DFT results

Compound, Space group, System, Functional, Remark, Highest zone-center phonon frequency [cm⁻¹], measured
cesium tin(IV) iodide double perovskite, -, (001)-plane biaxial strain: -0.75%, DFT (PBEsol), without LO-TO splitting, 158, -
Ta2SiGe, Pmmm, -, DFT-LDA, without LO-TO splitting, 365, -
SnSiO4, "Cmmm, no. 65", -, DFT (PBE), without LO-TO splitting, 802, -
hcp gold, "P63/mmc, no. 194", "(11-20) biaxial strain, ε∥ = +1%, ε⊥ = 0", EAM (force field), without LO-TO splitting, 120, -
zincblende mercury selenide, -, (001)-plane biaxial strain: +1.5%, DFT (PBEsol), without LO-TO splitting, 124, unstrained HgSe (F-43m): highest zone-centre phonon = 132 cm⁻¹ (far-infrared reflectivity)
Pb2SbPO6, "Pmm2, no. 25", -, MACE-MPA-0 (machine-learned potential), without LO-TO splitting, 1078, -
GeSi7, "Pmm2, no. 25", at a pressure of 3 GPa, DFT-LDA, without LO-TO splitting, 528, -
tantalum vanadium carbide TaVC2, "P-6m2, no. 187", -, PET-OMat-S (machine-learned potential), without LO-TO splitting, 724, -